Computed values

- monoclinic Re2Y2CSi2 (C2/m, no. 12), at 6 GPa: PBEsol volume 16.1 A^3/atom
- orthorhombic AlHg2CuTe4 (Pmn2_1, no. 31), -2% uniaxial strain along [100]: r2SCAN threshold energy for strong absorption (10 per micrometer) 1.827 eV, reflectivity R(λ = 589 nm) 38.28 %, n at 589 nm 3.893, extinction coefficient at 589 nm 1.136, n at 193 nm 1.571, extinction coefficient at 193 nm 2.089
- trigonal GeC (P3m1, no. 156), at 6 GPa: GW (G₀W₀@r²SCAN) calculated bandgap energy 2.58 eV
- hexagonal InZnY (P-6m2, no. 187): HSE06 DOS near EF (about ±0.2 eV) 0.469 states/eV per atom, mean carrier speed at the Fermi energy 7.119 10⁵ m/s
- alpha-GeTe (R3m), +1.5% shear strain between [1-100] and [11-20]: PBEsol (remark: doubtful: the gap is so narrow that the bands may be inverted) directionally averaged hole effective mass (harmonic mean) 0.118 mₑ; vs observed: GeTe (R3m): hole mass = 0.3 m_e (2e+20 carriers per cm³, density-of-states)
- SnZnGe2O6 (R3): rev-vdW-DF2 E_f -1.65 eV per atom
- tetragonal InAlMn2N (P4/mmm, no. 123): SCAN (remark: doubtful) E_f -0.24 eV per atom
- monoclinic ZrHf2Se4Te2 (Cm, no. 8), at 2 GPa: r²SCAN+D3(BJ) maximum distance from Te to its first-shell neighbors 2.880 Å, change in cell volume -5.701 %
- Pt3CuAl2 (P3m1), on the lattice of Ni3CuAl2: PBEsol DOS near EF (about ±0.2 eV) 0.444 states/eV per atom, GH 144.7 GPa, VRH Young's modulus 393.2 GPa, C11 688.9 GPa, C12 361.4 GPa, C13 339.5 GPa
- cubic perovskite FeSrO3, +2% biaxial strain in the (001) plane, other dimensions held: PBEsol net spin moment 0.69 μB per atom; vs observed: unstrained FeSrO3 (Pm-3m): saturation moment per atom = 0.7 μB (in a saturating field, 4 K, pulsed-field magnetization along [111])
- tetragonal Pt2YGe2 (P4/nmm, no. 129): PBEsol lattice parameter a 4.219 Å, unit-cell parameter c 10.18 Å, calculated density 11.44 g/cc, avg. NN distance rNN 2.602 Å, shortest Y–X distance (X in the first shell) 3.201 Å, maximum distance from Y to its first-shell neighbors 3.322 Å
- monoclinic Mg4YLaCa2Si4 (C2/m, no. 12): WC DOS near EF (about ±0.4 eV) 0.360 states/eV per atom
- trigonal Ge4SiC (P3m1, no. 156): GFN1-xTB (tight binding) volume 19.6 A^3/atom
- BaCuBiS3 (P21/m): AM05 calculated direct band gap 0.940 eV
- orthorhombic SnAg2 (Cmcm, no. 63), on the lattice of Ag2Al: r2SCAN elastic Debye temperature θD 259.1 K
- Zr2TiPd2Ni2As4 (Pm): PBEsol lowest zone-centre optic mode frequency (negative when imaginary) 94.27 cm⁻¹, reflectivity R(λ = 589 nm) 52.45 %, n at 589 nm 3.432, extinction coefficient at 589 nm 3.037, n at 193 nm 1.852, extinction coefficient at 193 nm 2.149
- CdI2-type SnSe2: r²SCAN+rVV10 electron band mass 0.32 mₑ; vs observed: electron mass = 2.9 m_e (trigonal, density-of-states)
- tetragonal IrTaGe (P4/nmm, no. 129): HISS DOS near EF (about ±0.4 eV) 0.194 states/eV per atom
- Ga4Al2As3Sb3 (P3m1): SG4 volume 25.6 A^3/atom
- tetragonal AlTlIr4Mn2 (P4/mmm, no. 123): TASK (remark: not the ground state) DOS near EF (about ±0.2 eV) 0.600 states/eV per atom, degree of spin polarisation around EF 51.64 %, maximum spin magnetic moment on a single atom 4.203 μB
- rhombohedral Al7P2As3Bi2 (R3m, no. 160): SG4 DOS near EF (about ±0.4 eV) 0.102 states/eV per atom
- hexagonal diamond Si (P63/mmc): AM05 volume 20.1 A^3/atom; vs observed: Si (Fd-3m): volume = 20.02 Å³/atom (298 K, diffraction)
- BaSrZr2O6 (R3m): PBEsol volume 14.4 A^3/atom
- alpha-AgGaO2 (R-3m): LDA electron band mass 0.36 mₑ
- hexagonal TlBa2PCl2 (P-6m2, no. 187), +3% biaxial strain in the (0001) plane: MS2 calculated bandgap energy 0.56 eV
- tetragonal Ca4Zn2N2BiSb (P4/mmm, no. 123): MACE-MPA-0 (machine-learned potential) E_f -0.74 eV per atom
- rhombohedral Nb4Zr3N7 (R-3m, no. 166), at 6 GPa: r2SCAN calculated bandgap energy 0.00 eV
- tetragonal Ni2PdSi2 (I4/mmm, no. 139), at 2 GPa: r2SCAN change in cell volume -1.180 %
- Nb3Ru4In (R-3m): MACE-MPA-0 (machine-learned potential) E_f -0.24 eV per atom
- orthorhombic Ga6Rh5Mn (Immm, no. 71): PET-OMat-S (machine-learned potential) lowest zone-centre optic mode frequency (negative when imaginary) 95.47 cm⁻¹
- monoclinic Ga2F3 (C2/m, no. 12), at 8 GPa: PBEsol0 calculated bandgap energy 3.48 eV
- rhombohedral HfIn2MgO6 (R-3, no. 148), -1.5% uniaxial strain along [1-100], other dimensions held: TASK calculated bandgap energy 4.37 eV